Calculated properties

ordered W₀.₅Mo₀.₅Se₂, isolated sheet
functional: HSE06@PBE
calculated minimum vertical band gap: 2.106 eV

monoclinic ordered MoS₀.₇₅SeTe₀.₂₅ (space group Cm, monoclinic), -1.6% uniaxial strain along [010]
functional: GFN1-xTB (tight binding)
calculated minimum vertical band gap: 1.127 eV

hexagonal CsBa₂PCl₂ (space group P-6m2, hexagonal)
functional: GW (G₀W₀@PBE)
calculated minimum vertical band gap: 2.128 eV

orthorhombic potassium lanthanum tin oxide KLaSn₂O₆ (space group Amm2, orthorhombic)
functional: GGA-PBE
calculated minimum vertical band gap: 1.673 eV

tetragonal barium titanate, +1.6% uniaxial strain along [001]
functional: GW (G₀W₀@PBE)
calculated minimum vertical band gap: 3.991 eV
experiment: unstrained BaTiO3 (tetragonal, P4mm): smallest direct gap 3.05 eV (single crystal, 298 K, from k^2 extrapolation, optical absorption edge)

WMo3S4Se4 (space group Pm)
functional: SCAN
calculated minimum vertical band gap: 1.128 eV

tetragonal lanthanum niobate (LaNbO₄) (space group P-4m2, tetragonal)
functional: B3LYP
calculated minimum vertical band gap: 3.628 eV
experiment: LaNbO4 (monoclinic fergusonite, C2/c): band gap 4.35 eV (powder, UV-vis diffuse reflectance)

rhombohedral GeZrO₄ (space group R-3m, rhombohedral)
functional: r2SCANh
calculated minimum vertical band gap: 3.374 eV

rutile zinc fluoride (space group P4₂/mnm, tetragonal), +3% uniaxial strain along [001]
functional: r2SCAN meta-GGA
calculated minimum vertical band gap: 4.378 eV
experiment: unstrained ZnF2 (P42/mnm): band gap 7.0 eV

rhombohedral scandium oxide (Sc₂O₃) (space group R3m, rhombohedral)
functional: DFT-LDA
calculated minimum vertical band gap: 3.483 eV
experiment: Sc2O3 (Ia-3): band gap 5.7 eV

orthorhombic MgGeN2 (space group Pna21)
functional: PBE+D3(BJ)
calculated minimum vertical band gap: 2.625 eV
experiment: MgGeN2 (Pna21): band gap 4.28 eV (film, optical transmittance)

SnS, sheet
functional: HSE06@PBE
calculated minimum vertical band gap: 2.102 eV

Ba3SrMo4O16 (space group P1)
functional: AM05
calculated minimum vertical band gap: 3.910 eV

columbite titanium dioxide
functional: revTPSS
calculated minimum vertical band gap: 2.733 eV
experiment: TiO2 (anatase, I41/amd): smallest direct gap 3.98 eV (experiment quoted from earlier work)

orthorhombic potassium scandium titanium oxide KScTi₂O₆ (space group Pmm2, orthorhombic)
functional: GGA-PBEsol
calculated minimum vertical band gap: 3.108 eV

rhombohedral Na₂Sb₄O₁₁ (space group R-3c, rhombohedral), +2% biaxial strain in the (10-10) plane
functional: GGA-PBEsol
calculated minimum vertical band gap: 0.652 eV

orthorhombic yttrium orthoaluminate (YAlO₃) (space group Imma, orthorhombic)
functional: revPBE
calculated minimum vertical band gap: 4.522 eV

tetragonal indium barium niobium oxide InBa₂NbO₆ (space group P4/mmm, tetragonal), at 3 GPa
functional: rSCAN
calculated minimum vertical band gap: 1.755 eV

monoclinic GeC₃O₈ (space group C2, monoclinic), +3% uniaxial strain along [100]
functional: mBJ
calculated minimum vertical band gap: 6.747 eV

MoSeTe (space group P-6m2), +2% biaxial strain in the (0001) plane, other dimensions held
functional: LDA (VWN)
calculated minimum vertical band gap: 0.497 eV

monoclinic TiSiN₂O (space group Cc, monoclinic)
functional: GGA-PBEsol
calculated minimum vertical band gap: 2.412 eV

tetragonal zirconia, +1.5% biaxial strain in the (001) plane
functional: r2SCAN+SOC
calculated minimum vertical band gap: 4.419 eV
experiment: ZrO2 (tetragonal, P42/nmc): smallest direct gap 5.87 eV (film, nanostructure, 5 nm layers in Al2O3 nanolaminate, Al2O3 absorption subtracted, optical transmission and reflection)

trigonal Ge₂SbScTe₅ (space group P3m1, trigonal), +1% uniaxial strain along [1-100]
functional: rev-vdW-DF2
calculated minimum vertical band gap: 0.387 eV

rhombohedral magnesium cadmium zinc oxide Mg₂CdZn₃O₆ (space group R3, rhombohedral)
functional: HSE06 hybrid DFT
calculated minimum vertical band gap: 2.938 eV